Calculated properties

We ran DFT-r2SCAN on CoPt<sub>2</sub>NiSi<sub>2</sub> [#160] (P = 10 GPa) and found that its calculated energy gap is 0.0 eV.

When an ultrathin sheet of SnSSe (+1.5% in-plane uniaxial strain perpendicular to the shortest lattice vector) is calculated with HSE06@PBE, the calculated energy gap is 1.4 eV.

When NbWV2O8 [P2/m] (+1% uniaxial strain along [100]) is calculated with DFT-PBE, the calculated energy gap is 0.0 eV.

We ran DFT-PBE on Al2InN3 [Cmc21] and found that its calculated energy gap is 2.2 eV.

When InGaN2 [Cm] (+1.5% uniaxial strain along [100]) is calculated with DFT-PBE, the calculated energy gap is 0.3 eV. Experimentally, In0.5Ga0.5N (alloy, wurtzite, P63mc) has a band gap of 1.75 eV (film, 295 K, optical absorption).

When ScCrO3 [P4mm] (at 3 GPa) is calculated with DFT-PBE, the calculated energy gap is 0.2 eV.

We ran HSEsol on MnCr2O4 [Fd-3m] (on the lattice of CuCr2O4) and found that its calculated energy gap is 3.4 eV. As measured, unstrained MnCr2O4 (Fd-3m) has a band gap of 2.5 eV (single crystal, 10 K, optical conductivity onset from reflectivity).

We ran DFT-r2SCAN on Ba<sub>2</sub>ZrTiO<sub>6</sub> [#123] and found that its calculated energy gap is 2.3 eV. Experiment gives Ba2ZrTiO6 (alloy, Pm-3m) a band gap of 3.3 eV (diffuse reflectance).

We ran r2SCAN+rVV10 on WMoTe4 [P-6m2] and found that its calculated energy gap is 0.8 eV.

We ran SCAN on wurtzite boron monophosphide and found that its calculated energy gap is 1.2 eV. In experiments on BP (F-43m), the band gap is 2.0 eV (298 K).

When chromium monoantimonide [#63] is calculated with DFT-PBEsol, the calculated energy gap is 0.0 eV. Experiment gives CrSb (P63/mmc) a band gap of 0 eV (a metal, no gap).

When TiTaNbN<sub>3</sub> [#25] ([001] axis strained uniaxially by -1%) is calculated with DFT-PBEsol, the calculated energy gap is 0.0 eV.

When Li<sub>6</sub>HgO<sub>4</sub> [#137] is calculated with DFT-PBE, the calculated energy gap is 1.9 eV.

When YGa<sub>2</sub>AlN<sub>4</sub> [#119] (using the YSc<sub>2</sub>AlN<sub>4</sub> cell parameters) is calculated with DFT-PBEsol, the calculated energy gap is 0.0 eV.

We ran PBE+D3(BJ) on InAlPSb [#160] and found that its calculated energy gap is 0.2 eV.

We ran PBE+D3(BJ) on HfZrNbS<sub>6</sub> [#156] and found that its calculated energy gap is 0.0 eV.

When layered hexagonal AlN [P63/mmc] is calculated with B3LYP, the calculated energy gap is 5.2 eV. In the lab, AlN (phase not stated) shows a band gap of 6.2 eV (extrapolated to 0 K, Varshni fit).

When ZnSiN2 [R3m] (+3% biaxial strain in the (10-10) plane) is calculated with DFT-PBEsol, the calculated energy gap is 0.4 eV.

When an ultrathin sheet of molybdenum(IV) selenide (+2% in-plane uniaxial strain perpendicular to the shortest lattice vector) is calculated with WC, the calculated energy gap is 1.5 eV.

When Pb<sub>3</sub>Sb [#47] is calculated with DFT-r2SCAN, the calculated energy gap is 0.0 eV.

When Pt<sub>3</sub>Zn<sub>3</sub>Sn<sub>2</sub> [#25] is calculated with DFT-PBEsol, the calculated energy gap is 0.0 eV.

We ran DFT-r2SCAN on In<sub>7</sub>GaAs<sub>8</sub> [#6] (biaxially strained by -2.25% in the (001) plane) (remark: doubtful: the gap is so narrow that the bands may be crossed or inverted) and found that its calculated energy gap is 0.1 eV.

When SnSi<sub>2</sub> [#44] is calculated with DFT-r2SCAN, the calculated energy gap is 0.5 eV.

We ran DFT-PBE on AlBN2 [R3m] and found that its calculated energy gap is 3.2 eV.

We ran DFT-PBE on TaVO<sub>5</sub> [#31] (biaxially strained by +3% in the (100) plane) and found that its calculated energy gap is 1.8 eV.

We ran HSE06@PBE on CsAuSe [#63] and found that its calculated energy gap is 2.6 eV.

When Ge2ZrSnO6 [R3m] is calculated with B3LYP, the calculated energy gap is 4.0 eV.

We ran DFT-PBE on Ni<sub>3</sub>N<sub>4</sub> [#227] and found that its calculated energy gap is 0.0 eV.

When hexagonal trisodium bismuthide [#194] is calculated with DFT-PBE, the calculated energy gap is 0.0 eV. In the lab, Na3Bi (monolayer (single triple layer), (001) oriented, P63/mmc) shows a band gap of 0.44 eV (monolayer, film, 5 K, scanning tunnelling spectroscopy).

When In2TeSe [R3m] is calculated with r2SCAN+D3(BJ), the calculated energy gap is 0.4 eV.

When an ultrathin sheet of ScSbSe<sub>2</sub>Te is calculated with WC, the calculated energy gap is 1.3 eV.

We ran GW (G₀W₀@PBEsol) on rock-salt SrSe [Fm-3m] and found that its calculated energy gap is 3.6 eV. In experiments on it, the band gap is 3.81 eV (NaCl structure, 2 K, indirect, X-Gamma).